Simulation summary

[PBE] CdFe2O6Sr3 [C2/m], (100) biaxial strain, ε = -0.8%: lattice constant a = 9.089 Å, lattice constant b = 5.745 Å, lattice constant c = 6.707 Å, density = 5.602 g/cm³, mean distance to the nearest neighbour = 2.125 Å, shortest distance from Sr to its first shell of neighbours = 2.643 Å
[r2SCAN] C2N2Nb3Ti [P3m1], (0001) biaxial strain, ε = +1%: lattice constant a = 3.027 Å, lattice constant c = 22.53 Å, density = 7.034 g/cm³, mean distance to the nearest neighbour = 2.221 Å, shortest distance from N to its first shell of neighbours = 2.222 Å, longest distance from N to its first shell of neighbours = 2.304 Å
[PBEsol] Au4O4V [I-42m], +3% uniaxial strain parallel to [001]: lattice constant a = 8.060 Å, lattice constant c = 4.148 Å, density = 11.13 g/cm³, mean distance to the nearest neighbour = 1.958 Å, shortest distance from O to its first shell of neighbours = 1.733 Å, longest distance from O to its first shell of neighbours = 1.733 Å
[r2SCAN] CuInO4Sn [Pmc21]: lattice constant a = 3.210 Å, lattice constant b = 5.347 Å, lattice constant c = 10.25 Å, density = 6.813 g/cm³, mean distance to the nearest neighbour = 2.017 Å
[PBEsol] ordered Hg0.5Zn0.5Se0.25S0.25Te0.5 [P3m1], -3% uniaxial strain parallel to [0001]: lattice constant a = 4.306 Å, lattice constant c = 13.53 Å, density = 6.864 g/cm³, mean distance to the nearest neighbour = 2.489 Å, shortest distance from Se to its first shell of neighbours = 2.418 Å, longest distance from Se to its first shell of neighbours = 2.646 Å
[r2SCAN] CMo2P3Ru2 [P3m1]: lattice constant a = 3.218 Å, lattice constant c = 11.77 Å, density = 7.854 g/cm³, mean distance to the nearest neighbour = 2.335 Å, shortest distance from Ru to its first shell of neighbours = 2.295 Å, longest distance from Ru to its first shell of neighbours = 2.385 Å
[PBE] CGeSi2 [R3m]: lattice constant a = 3.459 Å, lattice constant c = 17.95 Å, density = 3.772 g/cm³, mean distance to the nearest neighbour = 2.050 Å, shortest distance from Si to its first shell of neighbours = 1.918 Å, longest distance from Si to its first shell of neighbours = 2.068 Å
[r2SCAN] ordered Hf0.5Zr0.5O2 [P-4m2]: lattice constant a = 3.589 Å, lattice constant c = 5.215 Å, density = 8.249 g/cm³, mean distance to the nearest neighbour = 2.067 Å, shortest distance from Zr to its first shell of neighbours = 2.070 Å, longest distance from Zr to its first shell of neighbours = 2.070 Å
[PBE] Ga3SeTe2, 2D sheet: lattice constant a = 4.040 Å, lattice constant b = 23.47 Å, mean distance to the nearest neighbour = 2.544 Å, height between the outermost atoms = 5.324 Å, shortest distance from Se to its first shell of neighbours = 2.485 Å, longest distance from Se to its first shell of neighbours = 2.557 Å
[PBE+D3(BJ)] TiSeS [P-3m1]: lattice constant a = 3.411 Å, lattice constant c = 11.40 Å, density = 4.595 g/cm³, mean distance to the nearest neighbour = 2.475 Å, shortest distance from Se to its first shell of neighbours = 2.529 Å, longest distance from Se to its first shell of neighbours = 2.529 Å
[PBE] scandium aluminate [R3c]: lattice constant a = 5.111 Å, lattice constant c = 13.32 Å, density = 3.963 g/cm³, mean distance to the nearest neighbour = 1.928 Å, shortest distance from Al to its first shell of neighbours = 1.891 Å, longest distance from Al to its first shell of neighbours = 1.995 Å; vs lab value: ScAlO3 (perovskite, Pnma): density = 4.28 g/cm³
[PBEsol] HfZrCN [R3m]: lattice constant a = 3.241 Å, lattice constant c = 15.89 Å, density = 10.20 g/cm³, mean distance to the nearest neighbour = 2.281 Å
[PBE+U] CsF6Mn2 [Fd-3m]: lattice constant a = 10.77 Å
[PBEsol] MnP-type palladium monosilicide, pressure: 1.5 GPa: lattice constant a = 5.530 Å, lattice constant b = 3.434 Å, lattice constant c = 6.074 Å, density = 7.746 g/cm³, mean distance to the nearest neighbour = 2.427 Å, mean distance from the Pd site to its 10 nearest neighbours = 2.643 Å; vs lab value: PdSi (MnP type, Pnma) at ambient pressure: density = 7.693 g/cm³ (X-ray density); PdSi (Pnma): a = 5.65, b = 3.4, c = 6.15 Å (powder, X-ray diffraction, on the paper's own axes)
[PBEsol] In6Se7 [P21/m], (100) biaxial strain, ε = -2.25%: lattice constant a = 9.582 Å, lattice constant b = 3.978 Å, lattice constant c = 17.11 Å, density = 6.424 g/cm³, mean distance to the nearest neighbour = 2.711 Å, shortest distance from Se to its first shell of neighbours = 2.651 Å; vs lab value: In6Se7 (P21/m): a = 9.433, b = 4.068 Å (300 K, powder X-ray diffraction, on the paper's own axes)
[PBEsol] ordered Hf0.5Ti0.5GeSi [C2], (001) biaxial strain, ε = -1.2%: lattice constant a = 4.934 Å, lattice constant b = 8.423 Å, lattice constant c = 5.055 Å, density = 7.739 g/cm³, mean distance to the nearest neighbour = 2.615 Å, shortest distance from Si to its first shell of neighbours = 2.604 Å
[PBEsol] NbO6Sr2Zr [P4/mmm], pressure: 15 GPa: lattice constant a = 3.968 Å, lattice constant c = 7.952 Å, density = 6.040 g/cm³, mean distance to the nearest neighbour = 2.139 Å, shortest distance from O to its first shell of neighbours = 1.952 Å, longest distance from O to its first shell of neighbours = 2.024 Å
[PBE] Ba3O9Ti2Zr [Pmm2]: lattice constant a = 4.098 Å, lattice constant b = 12.15 Å, lattice constant c = 4.209 Å, density = 5.886 g/cm³, mean distance to the nearest neighbour = 2.129 Å
[r2SCAN] Ga3Al5As8 [P3m1], -2.4% biaxial strain in the (11-20) plane: lattice constant a = 3.946 Å, lattice constant c = 25.71 Å, density = 4.431 g/cm³, mean distance to the nearest neighbour = 2.420 Å, shortest distance from As to its first shell of neighbours = 2.418 Å, longest distance from As to its first shell of neighbours = 2.444 Å
[r2SCAN] Si3Y5 [P63/mcm], -1.5% uniaxial strain parallel to [0001]: lattice constant a = 8.473 Å, lattice constant c = 6.302 Å, density = 4.481 g/cm³, mean distance to the nearest neighbour = 2.945 Å, shortest distance from Y to its first shell of neighbours = 2.910 Å, longest distance from Y to its first shell of neighbours = 3.768 Å; vs lab value: unstrained Si3Y5 (Mn5Si3 type, P63/mcm): density = 4.46 g/cm³; unstrained Si3Y5 (P63/mcm): a = 8.403, c = 6.303 Å
[PBE] LiCuS [P63/mmc], +3% biaxial strain in the (0001) plane: lattice constant a = 3.994 Å, lattice constant c = 6.781 Å, density = 3.635 g/cm³, mean distance to the nearest neighbour = 2.491 Å, shortest distance from S to its first shell of neighbours = 2.306 Å, longest distance from S to its first shell of neighbours = 2.306 Å
[rev-vdW-DF2] MnPS3 [C2/m], +1.5% uniaxial strain along [010]: lattice constant a = 5.965 Å, lattice constant b = 10.55 Å, lattice constant c = 6.666 Å, density = 3.011 g/cm³, mean distance to the nearest neighbour = 2.150 Å, shortest distance from P to its first shell of neighbours = 2.042 Å; vs lab value: MnPS3 (monoclinic layered, C2/m): a = 6.077, b = 10.55, c = 6.805 Å (powder XRD, on the paper's own axes)
[PBEsol] IrRu [R-3m]: lattice constant a = 2.684 Å, lattice constant c = 13.18 Å, density = 17.77 g/cm³, mean distance to the nearest neighbour = 2.684 Å
[LDA] Ba2ZrTiO6 [Fm-3m]: lattice constant a = 8.084 Å, density = 6.410 g/cm³, mean distance to the nearest neighbour = 2.152 Å, shortest distance from Zr to its first shell of neighbours = 2.081 Å, longest distance from Zr to its first shell of neighbours = 2.081 Å
[PBEsol] Si4Ti2VZr [Pmmm], pressure: 20 GPa: lattice constant a = 3.468 Å, lattice constant b = 4.058 Å, lattice constant c = 7.441 Å, density = 5.554 g/cm³, mean distance to the nearest neighbour = 2.509 Å, shortest distance from Ti to its first shell of neighbours = 2.468 Å
[PBE] B4C4CuLi3 [P2/m], -1.5% uniaxial strain parallel to [001]: lattice constant a = 4.766 Å, lattice constant b = 2.765 Å, lattice constant c = 7.354 Å, density = 3.047 g/cm³, mean distance to the nearest neighbour = 1.805 Å, shortest distance from B to its first shell of neighbours = 1.587 Å
[PBEsol] Mg5Na2Sn3 [I4/mmm], (001) biaxial strain, ε = +1.5%: lattice constant a = 4.727 Å, lattice constant c = 23.04 Å, density = 3.378 g/cm³, mean distance to the nearest neighbour = 2.981 Å, shortest distance from Mg to its first shell of neighbours = 2.861 Å, longest distance from Mg to its first shell of neighbours = 3.545 Å
[PBEsol] PtNi2 [I4/mmm]: lattice constant a = 2.649 Å, lattice constant c = 10.32 Å, density = 14.32 g/cm³, mean distance to the nearest neighbour = 2.489 Å
[PBE] S2Ta3 [Aem2]: lattice constant a = 7.525 Å, lattice constant b = 17.39 Å, lattice constant c = 5.647 Å, density = 10.91 g/cm³, mean distance to the nearest neighbour = 2.489 Å, shortest distance from S to its first shell of neighbours = 2.446 Å; vs lab value: a = 7.478, b = 17.222, c = 5.605 Å (diffraction, on the paper's own axes)
[PBE+U] LiCrTiO4 [Imma]: lattice constant a = 5.959 Å, lattice constant b = 5.968 Å, lattice constant c = 8.405 Å
[PBE] BiSbSeTe2 [Imm2], +2.25% uniaxial strain parallel to [100]: lattice constant a = 4.544 Å, lattice constant b = 6.270 Å, lattice constant c = 22.07 Å, density = 7.024 g/cm³, mean distance to the nearest neighbour = 3.068 Å, shortest distance from Sb to its first shell of neighbours = 2.935 Å
[PBEsol] cassiterite (tin dioxide), -1.5% uniaxial strain parallel to [001]: lattice constant a = 4.796 Å, lattice constant c = 3.164 Å, density = 6.878 g/cm³, mean distance to the nearest neighbour = 2.059 Å, shortest distance from Sn to its first shell of neighbours = 2.059 Å, longest distance from Sn to its first shell of neighbours = 2.074 Å; vs lab value: unstrained SnO2 (P42/mnm): density = 6.95 g/cm³ (298 K); unstrained SnO2 (cassiterite, P42/mnm): a = 4.718, c = 3.161 Å